Computed values

When PdSe2 (Pbca) is measured, the volume is 21.20 Å³/atom (diffraction). With PET-OMAD-S (machine-learned potential), we obtain for PdSe2 (Pa-3) a volume of 19.4 Å³/atom.